Within DFT-LDA, orthorhombic NdFeO3 is found to have a formation energy of -2.65 eV/atom. In the lab, it shows a formation enthalpy of -1362 kJ/mol (298.15 K).

L21 Co2MnSi was studied in rev-vdW-DF2, where its formation energy equals -0.42 eV/atom. As measured, it has a formation enthalpy of -169.6 kJ/mol, or -0.4394 eV/atom (powder, 298 K, high-temperature direct synthesis calorimetry).

Within revTPSS, defect chalcopyrite HgIn2Se4 is found to have a formation energy of -0.45 eV/atom.

Within r²SCAN+rVV10, corrected for spin-orbit coupling, rock-salt PbSe [Fm-3m] is found to have a formation energy of -0.56 eV/atom. In experiments on it, the formation enthalpy is -99.997 kJ/mol.